SiGe (P-3m1, No. 164), -1.2% biaxial strain in the (0001) plane
functional: GFN1-xTB (tight binding)
cell volume per atom: 22.7 Å³ per atom

Sr2RuZrO6 (I4/m)
functional: DFT (PBE)
D(EF): 0.260 states/eV per atom
DOS spin polarization near EF: -100 %
largest single-site spin moment (m_max): 1.456 μ_B

ScSi2NbO8 (I-4m2), +3.6% biaxial strain in the (001) plane
functional: DFT (PBEsol)
remark: doubtful
conduction-band effective mass: 2.26 mₑ

TiWAl (P-6m2, No. 187), at 7.5 GPa
functional: DFT (PBEsol)
unit-cell parameter a: 4.434 Å
unit-cell edge length c: 2.629 Å
crystallographic density Dx: 9.598 g/cm3
average nearest-neighbor distance ⟨dNN⟩: 2.583 Å
shortest Ti–X distance (X in the first shell): 2.560 Å
longest Ti–X distance (X = first-shell neighbor): 2.878 Å

AgBiCl4, 2D slab
functional: DFT (PBE)
calculated E_gap: 1.77 eV

LaBiAl2O6 (Fm-3m, No. 225)
functional: DFT (PBEsol)
calculated E_gap: 2.16 eV

W3Ag (P2/m, No. 10), +2% biaxial strain in the (010) plane
functional: DFT (PBEsol)
calculated E_gap: 0.00 eV

PbGe2C3 (P3m1)
functional: GW (G0W0 from LDA)
calculated E_gap: 1.30 eV

α-silicon nitride
functional: DFT (LDA)
unit-cell parameter a: 7.738 Å
unit-cell edge length c: 5.608 Å
crystallographic density Dx: 3.205 g/cm3
average nearest-neighbor distance ⟨dNN⟩: 1.724 Å
shortest Si–X distance (X in the first shell): 1.718 Å
longest Si–X distance (X = first-shell neighbor): 1.745 Å
expt.: a = 7.748, c = 5.617 Å (α, polycrystal, X-ray diffraction), density = 3184 kg/m³ (α)

MoPt (P-6m2, No. 187), -3% biaxial strain in the (0001) plane, other dimensions held
functional: MEAM (force field)
frequency of the lowest Γ-point optical mode (negative values denote imaginary frequencies): 96.58 cm^-1

YPb3 (Pm-3m, No. 221)
functional: DFT (LDA)
average electron speed at the Fermi level: 6.519 10⁵ m/s
Hill-averaged shear modulus GH: 14.28 GPa
Young's modulus (Voigt–Reuss–Hill average): 39.80 GPa
elastic stiffness c11: 70.01 GPa
elastic stiffness c12: 58.16 GPa
elastic stiffness c44: 25.37 GPa

copper(II) fluoride, 2D slab
functional: DFT (PBE)
remark: doubtful
unit-cell parameter a: 3.540 Å

Bi2FeAlO6 (R3)
functional: LAK
remark: not the ground state; doubtful: it includes the strain energy of another functional's geometry
enthalpy of formation: -1.94 eV per atom

KBiO2 (R-3m)
functional: BLYP
conduction-band effective mass: 0.37 mₑ

fcc iridium, at 4.5 GPa
functional: revTPSS
cell volume per atom: 13.9 Å³ per atom
expt.: Ir (Fm-3m) at ambient pressure: volume = 14.15 Å³/atom (diffraction)

Sn3Si5 (P3m1, No. 156)
functional: GFN1-xTB (tight binding)
Hill-averaged shear modulus GH: 26.70 GPa
Young's modulus (Voigt–Reuss–Hill average): 70.52 GPa
elastic stiffness c11: 99.26 GPa
elastic stiffness c12: 45.51 GPa
elastic stiffness c13: 41.89 GPa
elastic stiffness c33: 136.0 GPa